crystal; space group; case; method; remark; result; lab value
CuO; P4_2/m; -; DFT-r2SCAN; -; "largest local moment 0.62 μB; spin polarization ratio at the Fermi energy (absolute value) 8 %"; CuO (C2/c): ordered moment = 0.68 μB (for Cu, roughly, at a low temperature)
SiNF; Pca2_1; -; r²SCAN+D4; -; "crystal density 2.96 g/cm3; E_hull (compound itself excluded from the hull) -19 meV atom⁻¹"; -
Ir2NbAl; Fm-3m; -; DFT-PBE; -; E_form -0.51 eV/atom; -
Lu2WO6; Aea2; -; DFT-HSE06; -; mean atomic volume 12.7 Å³ per atom; Lu2WO6 (P2/c): volume = 11.96 Å³/atom (300 K, diffraction)
CeNF; P4/nmm; -; DFT-HSE06; -; theoretical minimum direct band gap 2.57 eV; -
BaZn2Sb2; Pnma; -; DFT-PBE; -; "crystal density 5.97 g/cm3; E_hull (compound itself excluded from the hull) -48 meV atom⁻¹; crystal binding energy relative to isolated atoms 2.44 eV/atom; total density of states (TDOS) at EF 0.037 per eV per atom"; -
CaAuI; P4/nmm; -; vdW-DF-cx; -; "crystal density 7.35 g/cm3; E_hull (compound itself excluded from the hull) 129 meV atom⁻¹; total density of states (TDOS) at EF 0.11 per eV per atom"; -
Cs3V2Br9; P-3m1; -; r²SCAN+U+rVV10; the magnetic order is undecided; net magnetization 0.00 Bohr magnetons per atom; -
TiRhSn; F-43m; -; DFT-PBE; -; theoretical E_gap 0.00 eV; -
CsCr2F6; C2; -; r²SCAN+U; -; E_form -2.94 eV/atom; -
CmB2C2; P4/mbm; -; DFT-r2SCAN; -; bulk modulus B 176 GPa; -
BaCaIrH5; P4/nmm; -; DFT-r2SCAN; -; theoretical E_gap 0.66 eV; -
Ca2Fe3O8; P-1; -; DFT-r2SCAN; -; E_form -2.08 eV/atom; -
Rb2MoSe4; Pnma; compare: mixture; DFT (LDA); -; "V_LDA 29.86 Å³ per atom; E_f (LDA) -0.791 eV/atom"; -
Ce2Si7; Cmmm; -; DFT-r2SCAN; -; theoretical E_gap 0.00 eV; -
NaGaH4; C222_1; -; DFT-r2SCAN; -; bulk modulus B 13 GPa; -
hexagonal Gd2O3; P-3m1; -; DFT-r2SCAN; -; "shear modulus 50 GPa; Young's modulus of elasticity 135 GPa"; "Gd2O3 (monoclinic, C2/m): shear modulus = 58 GPa (polycrystal, 293 K, zero porosity, read from graph); Gd2O3 (phase not stated): Young's modulus = 124 GPa (ceramic, containing about 2% Tb, sintered at 1500 C)"
NdIn2Bi; P4/mmm; -; r²SCAN+rVV10; -; mean atomic volume 27.4 Å³ per atom; -
LaRuCdH6; F-43m; -; DFT-r2SCAN; the magnetic order is undecided; net magnetization 0.07 Bohr magnetons per atom; -
PtRuF8; P-1; -; DFT-r2SCAN; -; mean atomic volume 12.6 Å³ per atom; -
AsCl5; P-43m; -; r²SCAN+rVV10; -; mean atomic volume 31.3 Å³ per atom; -
Ca4Au5Cd3; Pm; -; DFT-r2SCAN; -; mean atomic volume 23.1 Å³ per atom; -
rutile TiO2; -; -; r²SCAN+U; -; theoretical E_gap 2.38 eV; band gap = 2.9 eV (rutile, indirect)
Na3Sr3FeAs4; P6_3mc; -; DFT-r2SCAN; -; theoretical minimum direct band gap 0.96 eV; -